Computed values

| crystal | symmetry | theory | formation enthalpy [eV per atom] | measured |
|---|---|---|---|---|
| rock-salt CaS | Fm-3m | r2SCAN | -2.46 | formation enthalpy -480 kJ/mol (298 K) |